Simulation summary

Experimentally, Cu2ZnSnS4 (I-42m) has a thermal conductivity of 3 W/(m K) (300 K, measured total conductivity of a poor electrical conductor). We ran DFT-r2SCAN on CZTS in I-42m (temperature: 300) and found that its lattice thermal conductivity along c at 300 K by the Boltzmann equation in r2SCAN is 9.48 W/(m K).

When InRe3N6 in P6322 (temperature: 300) is calculated with DFT-r2SCAN, the lattice thermal conductivity along c at 300 K by the Boltzmann equation in r2SCAN is 6.48 W/(m K).

We ran DFT-r2SCAN on CsMgSb in P4/nmm (temperature: 300) and found that its lattice thermal conductivity along c at 300 K by the Boltzmann equation in r2SCAN is 0.80 W/(m K).